tetradymite Bi2Te2S
functional: r²SCAN
computed band gap: 0.6 eV
experimental value: band gap 0.22 eV (polycrystal, from the Seebeck coefficient against temperature)

MgCdZnHgTe4 in No. 39
functional: GGA-PBEsol
computed band gap: 0.8 eV

LaGe2TaO8 in No. 119
functional: GGA-PBEsol
computed band gap: 2.9 eV

CdZnF4 in Cmmm, (010) surface, 14.0 Å film
functional: r²SCAN
computed band gap: 3.3 eV

MgZr2O5 in Cmcm
functional: GGA-PBEsol
computed band gap: 4.3 eV

HfSn3S8 in No. 164, 2D slab, layer count 1
functional: rVV10
computed band gap: 0.8 eV

GaAlO3 in R32
functional: HSE06@PBE
computed band gap: 5.9 eV
experimental value: GaAlO3 (alloy, R-3c): band gap 6.45 eV (film, XPS energy-loss onset)

CdZnSnO4 in No. 74
functional: HSE06@PBE
computed band gap: 1.8 eV

FeCoB in Fmmm, (110) surface, 3.5 Å film
functional: GGA-PBEsol
computed band gap: 0.0 eV

In2Ga2AlP5(010) surface in No. 44, 6.0 Å thin film
functional: HSE
computed band gap: 0.8 eV

Ga3TeSeS, 2D slab
functional: HSE
computed band gap: 2.5 eV

Mg2Zn4S3Te3(010) surface in No. 8, 6.2 Å thin film
functional: HSE06@PBE
computed band gap: 3.2 eV

Na4SiGeO6 in Cm
functional: r²SCAN
computed band gap: 3.8 eV

Ni2Cu5 in C2/m, (001) surface, 14.9 Å film
functional: WC
computed band gap: 0.0 eV

herzenbergite (stannous sulfide), (010) surface plane, 8.0 Å thin film
functional: HSEsol
computed band gap: 1.6 eV
experimental value: bulk SnS (alpha-SnS, orthorhombic Pnma): band gap 1.05 eV

PbCdTe2(11-20) surface in No. 166, 4.5 Å thin film
functional: LDA
computed band gap: 0.9 eV